Calculated properties

Crystal  Space group  Case  Method  Mean atomic volume [A^3/atom]  measured
Ca2SnO4 (calcium orthostannate)  Pbam  at 3 GPa  HSE06  12.7  Ca2SnO4 (Pbam) at ambient pressure: volume 13.02 Å³/atom (diffraction)
Rb2AsPS4  P1  -  HSE06  32.5  -
Cr2S3Se  P3m1  at 4 GPa  LDA+U  14.9  -
BaPdO3  P63mc  -  r2SCAN+D3(BJ)-ATM+SOC  14.9  -